First-principles data

Formula & Symmetry & Method & Remark & Result & measured \\
\hline
CuTeCl$_6$ & C2, No. 5 & r2SCAN & - & volume 28.1 Å³ per atom & - \\
rubidium lithium sulfide (RbLiS) & P4/nmm, No. 129 & HSE06 under pressure (with r2SCAN's cells and pressures) & - & HSE06 gap's slope with the logarithm of the volume -4.91 eV; least direct HSE06 gap's slope with the logarithm of the volume -5.27 eV & - \\
silver calcium yttrium selenide (AgCa$_2$YSe$_4$) & Cmmm, No. 65 & r2SCAN+rVV10 & - & energy of formation -1.86 eV per atom & - \\
lithium zinc silicide (Li$_5$Zn$_2$Si) & P-6m2, No. 187 & PBE & - & volume 16.7 Å³ per atom & - \\
potassium palladium carbide (K$_2$PdC$_2$) & P-3m1, No. 164 & a fit to the RPA's screening (on r2SCAN's bands) & - & inverse range of the screening 1.14 Å⁻¹ & - \\
bismuth gold iodide (BiAu$_3$I$_6$) & R3, No. 146 & r2SCAN+rVV10 & - & calculated band gap 2.02 eV & - \\
tetragonal BaTiO3 & P4mm & PBE & - & calculated least direct gap 2.39 eV & smallest direct gap = 3.05 eV (298 K, optical absorption) \\
strontium manganese gallium oxide (Sr$_2$MnGaO$_5$) & Ima2, No. 46 & PBEsol+DMFT at 600 K & - & magnetic ions' share of the states at the poorer edge of the gap by DMFT, taken as 0 if there is no gap or a wide band sets it 60 %; mean lasting moment of the Mn atoms by DMFT 3.9 μB & - \\
cadmium antimonide (Cd$_{13}$Sb$_{10}$) & P-1, No. 2 & r2SCAN+rVV10 & - & energy of formation -0.06 eV per atom & - \\
intermetallic GdCo$_2$Ga$_3$ & P6/mmm, No. 191 & r2SCAN & - & energy of formation -0.38 eV per atom & - \\
barium copper oxide (BaCu$_6$O$_8$) & Fm-3m, No. 225 & r2SCAN & the magnetic order is undecided & largest atomic moment 0.37 μB; magnetisation 0.00 T; size of the spin polarisation at Fermi level 62 %; lead of parallel spins over the best other order -5 meV per magnetic atom & - \\
BaNi$_3$V$_2$O$_8$(OH)$_2$ & R-3m, No. 166 & HSE06 & - & calculated least direct gap 3.57 eV & - \\
indium bromide (InBr) & Pnma, No. 62 & PBE & - & volume 34.2 Å³ per atom & InBr (Cmcm): volume = 32.67 Å³/atom (diffraction) \\
monoclinic wolframite ScNbO$_4$ & - & PBE & - & calculated band gap 3.51 eV & optical gap = 4.8 eV (from a fit with excitons, not a Tauc plot, at room temperature, by diffuse reflectance, on a powder) \\
intermetallic Ta$_4$V$_3$W$_6$Al$_3$ & Pmm2, No. 25 & r2SCAN & - & density 13.63 g/cm³; energy above competing phases 87 meV/atom; cohesive energy 6.64 eV/atom; states at Fermi level 0.62 per eV per atom & - \\
cesium gadolinium platinum boride (CsGdPt$_6$B$_2$) & P6/mmm, No. 191 & r2SCAN & - & calculated band gap 0.00 eV & - \\